Calculated properties

crystal  symmetry  measured  functional  bulk modulus [GPa]
MnRhAs  P-62m  bulk modulus = 117.2 GPa (high-pressure X-ray diffraction)  r²SCAN  147